Calculated properties

Ta$_{2}$O$_{5}$ (tantalum(V) oxide) (space group Pmm2, #25), under an applied pressure of 20 GPa; DFT (LDA); lattice constant a: 3.703 Å; lattice constant b: 7.002 Å; lattice constant c: 6.070 Å; density: 9.324 g/cm³; mean distance to the nearest neighbour: 1.891 Å; shortest distance from O to its first shell of neighbours: 1.871 Å [measured: Ta2O5 (phase not stated) at ambient pressure: density 8.2 g/cm³ (given as specific gravity)]
Tl2Ga2SeTe3 (space group Fmm2), +2% biaxial strain in the (100) plane; PET-OMat-S (machine-learned potential); energy relative to the unstrained cell: 3.138 meV/atom; mean in-plane stress, positive in tension: 0.755 GPa
Ge7 Si1 (space group P$\bar{4}$3m, #215), +1.6% biaxial (111) strain at constant perpendicular cell length; PET-OMAD-S (machine-learned potential); lowest optical phonon at the zone centre (negative if imaginary): 75.81 cm⁻¹
w-boron nitride (space group P6$_{3}$mc, #186), uniaxially strained by -3% along [11$\bar{2}$0]; HSE06@PBE; calculated smallest direct gap: 9.731 eV [measured: BN (hexagonal (h-BN), P63/mmc): smallest direct gap 6.45 eV (film, doped, 300 K, photocurrent excitation spectroscopy)]
MgGeN$_{2}$ (magnesium germanium nitride) (space group R3m, #160), +1.6% biaxial (0001) strain at constant perpendicular cell length; DFT-r2SCAN; energy relative to the unstrained cell: 6.547 meV/atom; mean in-plane stress, positive in tension: 5.585 GPa
Au1 Cu1 Hg2 Si2 (space group F222, #22), under an applied pressure of 5 GPa; DFT-PBEsol; volume: 16.9 Å³ per atom
Ge1 Mg1 Y1 (space group Cmcm, #63); MACE-MPA-0 (machine-learned potential); lowest optical phonon at the zone centre (negative if imaginary): 86.87 cm⁻¹
WSSe, sheet, -1% biaxial strain in its plane; GFN1-xTB (tight binding); calculated smallest direct gap: 2.270 eV